rhombohedral Li3Fe2(PO4)3: calculated and measured properties

### Volume
| source | value | notes |
|---|---|---|
| r2SCAN+U | 11.29 Å³/atom | calculated |
| experiment | 11.21 Å³/atom | diffraction |
| experiment | 11.19 Å³/atom | diffraction |